D019 MoCo3, Rh(Co) center, 1 in 18 by r²SCAN -> electronic density of states near the Fermi level (within about 0.4 eV) 0.713 states/eV per atom, near-EF spin polarization 1.42 %, total spin moment ms of the cell 11.63 μB, largest local spin magnetic moment μ_spin 0.970 μB
Zr6NbMoC8 (C2/m, no. 12), S(C) center (site 2 of 4), 1 in 24 by r²SCAN (remark: doubtful: the cell's symmetry or starting geometry may have kept it from a lower structure) -> c lattice constant 21.53 Å, volumetric strain based on volume per atom 1.563 %
Fe11Si5 (Pm-3m, no. 221), As(Fe) center (next to 8 Fe), 1 in 22 by GGA-PBEsol -> lattice parameter a 5.514 Å, avg. dopant–NN distance (8 neighbors) 2.359 Å, volumetric strain based on volume per atom 0.660 %
Fe2Ni5 (C2/c) by GGA-PBEsol -> electronic density of states near the Fermi level (within about 0.4 eV) 1.057 states/eV per atom, near-EF spin polarization -56.71 %, Voigt–Reuss–Hill shear modulus 92.25 GPa, isotropic Young's modulus in the Voigt–Reuss–Hill (VRH) scheme 242.6 GPa, largest local spin magnetic moment μ_spin 2.654 μB, isotropic Poisson ratio (VRH) 0.315
Zr2NiGeSi (C2/m, no. 12) by GGA-PBEsol -> electronic density of states near the Fermi level (within about 0.4 eV) 0.544 states/eV per atom
Zr4AuIn3 (P4/mmm, no. 123), neutral Au(In) center (site 1 of 2), 32-atom cell, from the pure elements by PET-OMAD-S (machine-learned potential) -> formation energy -0.28 eV
CoNi3Cu2 (P3m1, no. 156) by EAM (force field) -> Voigt–Reuss–Hill shear modulus 72.37 GPa, isotropic Young's modulus in the Voigt–Reuss–Hill (VRH) scheme 187.2 GPa, elastic stiffness c11 276.4 GPa, elastic stiffness c12 104.1 GPa, elastic stiffness c13 78.46 GPa, elastic stiffness c33 282.4 GPa
SrLa7 (Immm), (100) surface, 9.2 Å film by HISS (remark: doubtful: it includes the strain energy of another functional's geometry) -> surface energy per unit area 0.74 J m⁻²
ZrTa3Ir4Si4 (Pm), neutral Ir vacancy (site 3 of 4), 24-atom cell, from the pure elements by vdW-DF3-opt1 (remark: doubtful: it includes the strain energy of another functional's geometry) -> formation energy 2.73 eV
titania-II, Re(Ti) center, 1 in 8 by HSE06 -> calculated largest gap near EF 2.015 eV, calculated energy separation between the highest filled and lowest empty states 2.015 eV, total spin moment ms of the cell 3 μB [experiment: TiO2 (Pbcn): optical gap 3.18 eV (nanostructure, roughly, taken as an indirect gap, at an unstated temperature, by EELS and diffuse reflectance, on a nanocrystalline powder)]
(10-10)-oriented Y3RuIn3Ge2 surface (P-62m, no. 189), 18.8 Å film by MS0 -> work function φ 3.18 eV
HfZr3Mo2Ge4 (Amm2, no. 38) by PET-OMat-S (machine-learned potential) -> compression modulus 149 GPa
HgIn2PbCl4 (C2/m), Cd substituting for In, 1 in 6 by OFR2 (remark: doubtful: it includes the strain energy of another functional's geometry) -> substitutional energy 0.50 eV
(001)-oriented VCr2Pt8 surface (Immm, no. 71), 5.8 Å film by PBEsol+SOC -> electronic density of states near the Fermi level (within about 0.2 eV) 0.895 states/eV per atom, largest local spin magnetic moment μ_spin 3.079 μB, maximum on-site orbital magnetic moment (absolute value) 0.034 μB
(100)-oriented PdAu2Sn6 surface (C2/m, no. 12), 15.1 Å film by HSE12s -> electronic density of states near the Fermi level (within about 0.2 eV) 0.411 states/eV per atom
CdGa2HfO6 (P-3m1, no. 164) by GAM (remark: doubtful) -> hole conductivity effective mass (directional harmonic mean) 2.356 m₀